DFT results

Measurements on unstrained Ga2O3 (beta (monoclinic), C2/m) find a band gap of 4.7 eV (XPS O 1s energy loss). Calculations on β-Ga2O3 in C2/m, #12 (biaxial ε_∥ = +2%, (001) plane) with AM05 yield a computed band gap E_g of 2.08 eV.
As measured, Al2Cu (Al2Cu type, I4/mcm) has a band gap of 0 eV (a metal, no gap). Calculations on Al2Cu in C2/m, #12 with hybrid DFT (HSE06) yield a computed band gap E_g of 0.00 eV.
With r²SCAN+SOC, we obtain for CdSn2I6 in C2/m, #12 a computed band gap E_g of 1.75 eV.
Calculations on HfTiS2Se2 in P1, #1 with evGW0@r²SCAN yield a computed band gap E_g of 0.96 eV.
With OFR2, we obtain for AgRuAu2 in I-4m2, #119 a computed band gap E_g of 0.00 eV.
With DFT (PBEsol), we obtain for W3Si4 in I4/mmm, #139 a computed band gap E_g of 0.00 eV.
With hybrid DFT (HSE06), we obtain for KBeBr3 in Cmc21, #36 a computed band gap E_g of 5.44 eV.
With hybrid DFT (HSE06), we obtain for InGa2AlP4 in P-4m2, #115 (biaxial ε_∥ = +1%, (001) plane) a computed band gap E_g of 2.14 eV.